Computed values

Sm2SrSe4 (space group I-42d, no. 122) by hybrid DFT (HSE06) (remark: 4f levels left out) => calculated band gap 2.54 eV
NbTa2Te6 (space group C2/m, no. 12) by vdW-DF3-opt2 => calculated band gap 0.00 eV
ZnCu2GeTeSe3 (space group Cm, no. 8) by r2SCAN+rVV10 => calculated band gap 0.00 eV
ZnCa15Sr8Sb16 (space group Cm, no. 8) by HSEsol => calculated band gap 1.54 eV
AlSrSiN3 (space group Pmc21, no. 26) by hybrid DFT (HSE06) => calculated band gap 4.53 eV
Bi3SbTe6 (space group P21/m, no. 11) by r2SCAN+D4 => calculated band gap 0.75 eV
CuMgGaTe3 (space group Cm) by DD-RSH-CAM with spin-orbit coupling => calculated band gap 1.41 eV
SnPtTe (space group P213, no. 198) by hybrid DFT (HSE06) => calculated band gap 0.25 eV
KSbP2S6 (space group P21, no. 4) by evGW0 => calculated band gap 3.77 eV; vs experimental value: optical gap = 2.9 eV (give or take 0.1, at room temperature, by diffuse reflectance, on a powder)
Rb4B9S9 (space group P-1, no. 2) by hybrid DFT (HSE06) => calculated band gap 4.06 eV
MgTa2O6 (space group P42/mnm) by PBE0 => calculated band gap 5.22 eV; vs experimental value: optical gap = 4.28 eV (at an unstated temperature, from the absorption edge in transmission, on a single crystal)
MgCd2Te3 (space group Cc) by DD-RSH-CAM with spin-orbit coupling => calculated band gap 2.29 eV
HgSn4S8 (space group R-3m) by hybrid DFT (HSE06) => calculated band gap 0.00 eV
Mo12GaGd7O48 (space group Cm, no. 8) by hybrid DFT (HSE06) => calculated band gap 5.01 eV
Nb32Mg15CaO96 (space group C2, no. 5) by hybrid DFT (HSE06) => calculated band gap 5.22 eV
Zn2OTe (space group I-42d, no. 122) by hybrid DFT (HSE06) => calculated band gap 1.02 eV